According to DFT-PBEsol, the (11-20) surface of GaAl2As3 (P3m1) (8.0 Å film) has an electron affinity χ of 4.3 eV.
According to DFT-PBEsol, the indium gallium arsenide In2GaAs3 (P3m1, no. 156) has a formation enthalpy of -0.2 eV per atom.
At the rev-vdW-DF2 level, ordered Sn0.5Ge0.5Se0.5Te0.5 (Pm, no. 6) shows a volume per atom of 28 Å³ per atom.
At the DFT-r2SCAN level, the (0 0 1) surface plane of B20 RhGe (P213, no. 198) (t_film = 7.3 Å) (remark: doubtful: it includes the strain energy of another functional's geometry) shows a surface energy σ of 1.2 J m-2.
At the DFT-r2SCAN level, the (001) surface of rock-salt NbC (Fm-3m) (9.0 Å film) shows a vacuum work function of 3.5 eV. In the lab, NbC (Fm-3m) shows a work function of 4.02 eV (298 K).
At the DFT-r2SCAN level, neutral Al on the Re site in intermetallic Re2Al (I4/mmm, no. 139) (supercell of 27 atoms, under aluminum-rich conditions) (remark: doubtful: it includes the strain energy of another functional's geometry) shows a defect formation energy of 0.9 eV.
According to DFT (LDA), the indium silver antimonide InAg2Sb (Pmm2, no. 25) has a volume per atom of 20 Å³ per atom.
At the DFT-PBEsol level, intermetallic LiLaAg2 (P4/mmm, no. 123) shows a density of 6.742 g/cm^3, a nearest-neighbor distance averaged over all atoms of 3.076 Å, an average bond length from Li to its 8 closest atoms of 3.076 Å and an average bond length from La to its 8 closest atoms of 3.076 Å.
According to MACE-MPA-0 (machine-learned potential), CrCS (Pmn21, no. 31) (remark: doubtful: it relaxed to a cell whose proportions differ from the given one's by over 8%; without LO-TO splitting) has a maximum zone-center phonon frequency (no LO-TO splitting) of 614 cm^-1.
According to r2SCAN+D3(BJ), the scandium yttrium aluminum oxide ScY2AlO6 (P-6m2, no. 187) has a calculated minimum direct band gap of 3.649 eV.
At the r2SCAN+D4 level, a sheet of cadmium chloride CdCl2 (R-3m, no. 166) (1L) shows a calculated minimum direct band gap of 4.674 eV. As measured, bulk CdCl2 (R-3m) has a band gap of 6.4 eV (single crystal, near-normal-incidence reflectance).
According to PBE+D3(BJ), a sheet of Hf3VSe8 (C2/m) (1 layer) (remark: doubtful) has an energy of cleavage of 0.5 J m-2.
According to DFT-r2SCAN, a (110) film of AlNi (about 10 Å thick) has a D(E) averaged from about 0.2 eV below to about 0.2 eV above E_F of 0.475 states/eV per atom.
According to PET-OMAD-S (machine-learned potential), the (1 0 0) surface plane of Ga3AsSb2 (Imm2, no. 44) (t_film = 8.6 Å) has a surface energy σ of 0.5 J m-2.
According to DFT-PBEsol, a sheet of WSSe (R3m, no. 160) (4-layer) (remark: doubtful) has an electron affinity χ of 5.6 eV.
According to DFT (LDA), the (100) surface of ZrTiO4 (Pmma) (9.7 Å film) (remark: doubtful: it includes the strain energy of another functional's geometry) has a surface energy σ of 1.1 J m-2.
According to DFT (LDA), the (1 1 0) surface plane of zincblende Si0.5Ge0.5 (F-43m, no. 216) (4.0 Å slab, dangling bonds saturated with H) has an ionization energy of 5.1 eV.
At the DFT-PBE level, Ta substituting for Hf in HfTiO4 (C2/m) (1 in 6) (remark: doubtful) shows a total magnetization of the cell of 0.000 μB and a maximum site-projected spin moment of 0.000 μB.
According to r2SCAN+D3(BJ), a sheet of ordered InTe0.5Se0.5 (P63mc, no. 186) (1L) has a calculated energy band gap of 1.6 eV.
According to WC, the (11-20) surface plane of gallium aluminum arsenide Ga2AlAs3 (P3m1, no. 156) (t_film = 10.0 Å) has an electron affinity χ of 4.2 eV.
At the DFT-PBEsol level, the (11-20) surface plane of intermetallic LuLa (P-6m2, no. 187) (t_film = 7.1 Å) shows a nearest-neighbor distance averaged over all atoms of 3.386 Å, a distance between the top and bottom atomic planes of the slab of 5.483 Å and a minimum nearest-neighbour distance of 3.349 Å.
According to vdW-DF-C09, Ca2TiGeN4 (I-4, no. 82) has a reciprocal of the direction-averaged inverse hole effective mass of 1.666 m0, a highest zone-center phonon frequency of the computed cell of 770.1 cm^-1 and an alloy formation enthalpy from the I-42d parent compounds CaGeN2 and CaTiN2 of 37.87 meV per atom.
At the DFT-PBEsol level, Ti replacing Ta in tantalum iridium oxide TaIrO4 (Pmn21, no. 31) (substituted fraction x = 1/4) shows an a-axis length of 3.098 Å, a lattice parameter b of 9.263 Å, a c-axis length of 4.613 Å, a ⟨d⟩ from the doped site to its 6 NNs of 2.010 Å and a change in average atomic volume of -1.402 %.
At the PW91 level, the (0 1 0) surface plane of Zr3CN2 (Immm, no. 71) (t_film = 9.3 Å) (remark: doubtful: it includes the strain energy of another functional's geometry) shows a surface energy σ of 1.4 J m-2.
According to DFT-PBE, a neutral Si vacancy defect (4-fold site) in ordered Ge1.5Si1.5N4 (R-3m, no. 166) (28-atom supercell) (remark: doubtful) has a total magnetization of the cell of 0.198 μB and a maximum site-projected spin moment of 0.055 μB.
At the DFT-PBE level, Nb2W4Mo (Fmm2) shows a D(E) averaged from about 0.4 eV below to about 0.4 eV above E_F of 0.483 states/eV per atom.
According to DFT-PBE, Y4P2Se3 (P-43m, no. 215) has a CBM effective mass of 0.21 m0.
At the DFT-r2SCAN level, neutral Ag on the Cu site (site 6 of 6) in intermetallic AuAg3Cu8Sn4 (Cm, no. 8) (32-atom supercell) shows a D(E) averaged from about 0.4 eV below to about 0.4 eV above E_F of 0.273 states/eV per atom.
At the PET-MAD-S 1.6 (machine-learned potential) level, the (1 1 0) surface plane of intermetallic WCuAl4 (Cmme, no. 67) (t_film = 6.7 Å) shows a surface energy σ of 1.5 J m-2.
At the DFT-PBEsol level, the (010) surface of Pb2ZrTiO6 (Amm2) (16.0 Å film) shows a calculated energy band gap of 2.4 eV.
At the DFT-r2SCAN level, ordered Mg0.5Cd0.5Se0.25Te0.75 (C2, no. 5) shows an a-axis length of 14.29 Å, a lattice parameter b of 6.387 Å, a c-axis length of 6.390 Å and a lattice parameter β (conventional cell) of 116.5 degrees.
According to DFT (LDA), the (11-20) surface plane of ordered In0.4Ga0.6P (R3m, no. 160) (t_film = 4.0 Å) (remark: doubtful: it includes the strain energy of another functional's geometry) has a surface energy σ of 0.7 J m-2.